Simulation summary

phosphorus triiodide (PI₃) [R3̄], neutral vacant iodine site (VI), 32-atom cell by PBE+D3(BJ) → average outward breathing displacement of the defect's nearest neighbours -0.294 Å, maximum change in position of a host atom 0.424 Å
wolframite-type nickel(II) tungstate (001), 7.4 Å film by HSE06 → magnetic moment 0.33 μB per atom
HgMg₃S₂Se₂ (112̄0) [P3m1], 10.4 Å film by LDA → ionization energy 6.06 eV
GeSi2C2Sn [P3m1] by r2SCAN → a-axis length 3.502 Å, lattice parameter c 17.61 Å
phenacite-type germanium(IV) nitride (0001), 7.7 Å film by PW91 (remark: doubtful: it includes the strain energy of another functional's geometry) → surface energy σ 2.00 J/m2
demicheleite-(I) (bismuth sulfide iodide), (010) face, 8.3 Å film by PBE → EA 3.81 eV [experiment: BiSI (Pnma): electron affinity = 4.3 eV (film, nanostructure, UPS ionisation energy minus optical gap)]
TaMo2 [Fmmm], (110) surface, 3.9 Å film by PBE → electronic DOS in a window of about ±0.2 eV centered on the Fermi energy 1.256 states/eV per atom
rock-salt NaCl [Fm-3m], (110) surface, 8.0 Å film by PBE+D3 → EA 2.05 eV [experiment: NaCl (Fm-3m): electron affinity = 0.8 eV (published photoelectric threshold minus luminescence-excitation gap)]
KYS₂ (potassium yttrium sulfide) [R3̄m], chlorine dopant on a sulfur site (ClS), 1 in 26 by PBEsol → calculated largest energy gap near the Fermi level 2.280 eV, calculated energy gap between occupied and unoccupied states 0.000 eV [experiment: KYS2 (R-3m): band gap = 4.01 eV (doped, band edge in photoluminescence excitation)]
SrSe₂ (strontium selenide) [I4/mcm], neutral vacant selenium site (VSe), 24-atom cell, Se-rich by PBEsol → defect formation energy 0.92 eV
GeSb₂SeTe₃ [R3m], isolated sheet, 1 layer by HSE03 → calculated E_g 0.32 eV
Ge₂PbSiN₄O₂ [P1] by PBEsol+D3(BJ) → CBM effective mass 0.44 m_0
In₃AsSb₂ (112̄0) [P3̄m1], 6.2 Å film by r2SCAN (remark: doubtful: it includes the strain energy of another functional's geometry) → surface energy σ 0.61 J/m2
Rb₂KTaO₈ (rubidium potassium tantalum oxide) [I4̄2m] by PBEsol → a-axis length 7.002 Å, lattice parameter c 7.780 Å
Ta₂NbC₃ (tantalum niobium carbide) [P3̄m1] by PET-OMAD-S (machine-learned potential) → bulk modulus K 296 GPa
HfZrSi₂O₈ [I4̄m2], neutral vacant silicon site (VSi) (site 1 of 2), 36-atom cell, from the pure elements by MACE-MPA-0+D3(BJ) (machine-learned potential) → defect formation energy 14.74 eV